DFT results

[HSE06] AlPt2ScCa in I-4m2, neutral aluminum-on-scandium antisite defect (AlSc), 25-site supercell: density of states within about 0.4 eV of the Fermi energy = 0.408 states/eV per atom
[SG4] Al4Ru5Nb(110) slab in P4/mmm, film 8.6 angstroms in thickness (remark: doubtful: it includes the strain energy of another functional's geometry): surface formation energy = 2.6 J/m2
[HSE06] WSc(001) slab in P4/nmm, film 15.0 angstroms in thickness: density of states within about 0.2 eV of the Fermi energy = 0.583 states/eV per atom
[HSE06] Cd2Mg4YLa in P4/mmm: density of states within about 0.4 eV of the Fermi energy = 0.375 states/eV per atom, polycrystalline shear modulus in the Voigt-Reuss-Hill approximation = 26.95 GPa, VRH Young's modulus = 67.12 GPa, elastic stiffness coefficient c11 = 86.91 GPa, elastic stiffness coefficient c12 = 14.56 GPa, elastic stiffness coefficient c13 = 32.09 GPa
[r2SCAN+D3(BJ)-ATM] Bi2Ga2Pt4ZrHf3 in C2: E_form = -0.9 eV/atom
[WC] AuV4AsN2(11-20) slab in P-6m2, film 7.5 angstroms in thickness: density of states within about 0.2 eV of the Fermi energy = 0.753 states/eV per atom
[LDA] monoclinic ZrO2 in P2_1/c: theoretical widest DOS gap near the Fermi level E_F = 3.538 eV, theoretical occupied-unoccupied gap = 3.538 eV [measured: band gap = 5.5 eV]
[r²SCAN] R-phase FeBiO3, indium atom occupying an iron lattice site (InFe), 1-in-8 replacement: net spin magnetization integrated over the cell = 5 μB, max. atomic spin moment m_s = 3.915 μB
[r2SCAN+rVV10] SnGe3 in R-3, (10-10) surface, 9.0 Å film (remark: doubtful: it includes the strain energy of another functional's geometry): surface formation energy = 0.8 J/m2
[r2SCAN+rVV10] Ca2Ru3CoB4 in P-4m2, Cu substituting for Ru (site 3 of 3), 1 in 12: density of states within about 0.4 eV of the Fermi energy = 0.422 states/eV per atom
[PET-OMat-S (machine-learned potential)] Al3CuLa3Si2 in P-62m: average volume per atom = 22 Å³/atom
[r²SCAN] PtRu4(10-10) slab in P6_3/mmc, film 9.4 angstroms in thickness: electron work function = 5.0 eV
[PBEsol] InSiCN in P3m1: polycrystalline shear modulus in the Voigt-Reuss-Hill approximation = 99.02 GPa, VRH Young's modulus = 249.3 GPa, elastic stiffness coefficient c11 = 311.1 GPa, elastic stiffness coefficient c12 = 96.53 GPa, elastic stiffness coefficient c13 = 80.47 GPa, elastic stiffness coefficient c33 = 422.3 GPa
[PBEsol] CuPd6As(100) slab in I4/mmm, film 4.0 angstroms in thickness: electron work function = 5.0 eV
[HSE06] Ag2Au in Immm: density of states within about 0.2 eV of the Fermi energy = 0.217 states/eV per atom, mean magnitude of the group velocity on the Fermi surface = 14.27 10⁵ m/s
[r²SCAN] UPTe in I4/mmm, neutral tellurium-on-phosphorus antisite defect (TeP), 30-site supercell: density of states within about 0.4 eV of the Fermi energy = 0.786 states/eV per atom, electron spin polarization in an energy window around E_F = 67.61 %, net spin magnetization integrated over the cell = 20.33 μB, max. atomic spin moment m_s = 2.124 μB